Computed values

At the HSE06 level, NaGe3SbTe5 (Cm) shows a calculated minimum direct band gap of 1.05 eV.
At the HSE06 level, Al₅Sc₃O₁₂ (Ia3̄d) shows a calculated minimum direct band gap of 5.90 eV, a density of 3.87 g cm⁻³ and a signed distance to the hull of all other phases (positive above) of 32 meV per atom.
At the HSE06 level, ZnN₂H₄Te (P2₁) shows a calculated minimum direct band gap of 3.34 eV.
At the HSE06 level, Sn₂HgMgP₄ (I4̄) shows a calculated minimum direct band gap of 1.35 eV.
At the HSE06 level, Li2ZnSiS4 (Pc) shows a calculated minimum direct band gap of 4.70 eV.
At the HSE06 level, double perovskite OsInCa₂O₆ shows a calculated minimum direct band gap of 2.42 eV and a calculated Eg^SOC of 2.25 eV.
According to HSE06, α-GaPO4 (P3121) has a calculated minimum direct band gap of 6.83 eV. In experiments on it, the band gap is 7.1 eV.
According to HSE06, MnZnLi₂F₆ (R3̄) has a calculated minimum direct band gap of 5.27 eV.
According to HSE06, Bi2MnScO6 (C2/c) has a calculated minimum direct band gap of 3.41 eV.
According to HSEsol, BaS₂ (barium disulfide) (C2/c) has a calculated minimum direct band gap of 2.66 eV, a density of 3.90 g cm⁻³ and a signed distance to the hull of all other phases (positive above) of -13 meV per atom. Measurements on BaS2 (C2/c) find a density of 3.84 g/cm³ (YbS2 type, single crystal, X-ray density, X-ray diffraction).
According to HSE06+D3, senarmontite (antimony trioxide) has a calculated minimum direct band gap of 4.28 eV, a density of 5.86 g cm⁻³ and a signed distance to the hull of all other phases (positive above) of -18 meV per atom. In experiments on Sb2O3 (Fd-3m), the density is 5.5 g/cm³ (senarmontite, 298 K). In experiments on Sb2O3 (Pccn), the band gap is 3.32 eV (powder, UV-Vis diffuse reflectance).
At the HSE06 level, In₂Ag₂Te₃Se (C2) shows a calculated minimum direct band gap of 0.92 eV.